Calculated properties

1. MoRuAl in I4mm, no. 107: GGA-PBEsol mean density of states in a window of roughly ±0.4 eV centred on EF 0.499 states/eV per atom
2. Sr2InTaO6 in C2/m, no. 12, Se_O (3-fold site), 1 out of 24: evGW0@r2SCAN theoretical widest gap in the density of states around EF 5.207 eV, theoretical highest occupied to lowest unoccupied eigenvalue gap 5.207 eV [measured: undoped Sr2InTaO6 (P21/c): band gap = 3.84 eV (powder, diffuse reflectance)]